## Cd₂SSe (space group R3̄m)
SevenNet-0 (machine-learned potential) results
volume per atom: 22 Å3/atom

## NbMoRuCo (space group Pmmm), ε_biax = +2.4% in the (001) plane, all other strains zero
DFT-PBE results
mean distance to the closest neighbouring atom: 2.746 Å
shortest center-to-vertex distance in the Co coordination polyhedron: 2.746 Å
maximum first-shell Co–neighbour separation r_max: 2.819 Å

## BaPbNb₂O₆ (space group P4/mmm)
MACE-MPA-0 (machine-learned potential) results
bulk modulus: 167 GPa

## Pb₂SSe (space group P2₁/m), under uniaxial strain of +2.4% in the [001] direction
MACE-MPA-0 (machine-learned potential) results
volume per atom: 29 Å3/atom

## IrCo (space group R3̄m)
SCAN results
density of states within about 0.4 eV of the Fermi energy: 1.065 states/eV per atom
maximum spin magnetic moment on a single atom: 1.873 μ_B

## Sn₄SSe₇ (space group C2)
DFT (r2SCAN) results
mean distance between the tin site and the 4 closest atoms: 2.531 Å

## Ti₂ZrC₃ (space group I4/mmm)
DFT-PBEsol results
volume per atom: 11 Å3/atom

## BaCdBiF (space group P4/nmm), under uniaxial strain of -2% in the [001] direction
PET-MAD-S 1.6 (machine-learned potential) results
volume per atom: 27 Å3/atom

## wurtzite MgS (space group P63mc)
PET-MAD-S 1.6 (machine-learned potential) results
bulk modulus: 58 GPa
observed: MgS (Fm-3m): bulk modulus = 78.9 GPa (powder, high-pressure equation of state)

## Ca₂AgSn (space group Amm2), under uniaxial strain of -0.8% in the [001] direction
DFT-PBEsol results
remark: doubtful
energy relative to the unstrained structure: 0.443 meV per atom

## 19H-SiC (space group P3m1)
GFN1-xTB (tight binding) results
theoretical minimum direct band gap: 3.056 eV
observed: SiC (3C, F-43m): smallest direct gap = 6.0 eV (298 K)

## YInGa₄Al₂N₈ (space group Pm), under uniaxial strain of -1.2% in the [100] direction
DFT-PBE results
electron effective mass: 0.20 m0

## wurtzite AlP (space group P6₃mc)
DFT-PBEsol results
theoretical minimum direct band gap: 2.327 eV
observed: AlP (phase not stated): smallest direct gap = 3.62 eV (77 K)

## CsRb₃Au₄ (space group P4/mmm), ordered P4/mmm structure with 50% unlike-atom pairs
PET-OMAD-S (machine-learned potential) results
volume per atom: 34 Å3/atom

## B₂NP (space group P6̄m2)
GFN1-xTB (tight binding) results
remark: doubtful: it relaxed to a cell whose proportions differ from the given one's by over 8%; without LO-TO splitting
highest phonon wavenumber at q = 0 (without LO–TO splitting): 1361 cm^-1

## Pb2ZrTiO6 (space group Pmm2), +2.4% biaxial strain in the (010) plane
DFT-PBE results
remark: doubtful
electron effective mass: 0.54 m0

## In₅PAs₄ (space group I4̄), -3% [100] uniaxial strain, lateral dimensions fixed
GFN1-xTB (tight binding) results
energy relative to the unstrained structure: 5.745 meV per atom
tension-positive uniaxial stress: -2.259 GPa

## HfTiSi₂O₈ (space group I4̄m2)
DFT-PBE results
orientationally averaged effective hole mass (harmonic average): 2.189 m0

## Mg₂CdZn₂O₅ (space group R3m), ordered R3m structure with 20% unlike-atom pairs
PBEsol+D3 results
remark: doubtful: it includes the strain energy of another functional's geometry
total energy with respect to the R3m configuration with 40% unlike-atom pairs: -3.220 meV per atom

## SnGe₂N₄ (space group R3m), (0001) biaxial strain, ε = +0.8%
DFT-PBE results
energy relative to the unstrained structure: 1.859 meV per atom
average in-plane stress (tensile positive): 3.554 GPa

## HfNb₃N₄ (space group Imm2)
DFT-PBEsol results
theoretical bandgap energy: 0.0 eV

## argutite (GeO₂), (001) biaxial strain, ε = +1.6%
DFT (LDA) results
cell parameter a: 4.442 Å
cell parameter along the c axis: 2.836 Å
D_calc: 6.210 g/cm³
mean distance to the closest neighbouring atom: 1.866 Å
shortest center-to-vertex distance in the Ge coordination polyhedron: 1.866 Å
maximum first-shell Ge–neighbour separation r_max: 1.928 Å
observed: unstrained GeO2 (P42/mnm): a = 4.396 Å (298 K, X-ray powder diffraction); unstrained GeO2 (α, tetragonal, P42/mnm): density = 6.239 g/cm³ (293 K)

## CoPd₃Si₈ (space group R3̄m)
DFT-PBE results
density of states within about 0.4 eV of the Fermi energy: 0.272 states/eV per atom

## MnFe₂Co₂Ni₇ (space group Amm2), (001) biaxial strain, ε = -3.6%
DFT-PBEsol results
volume per atom: 10 Å3/atom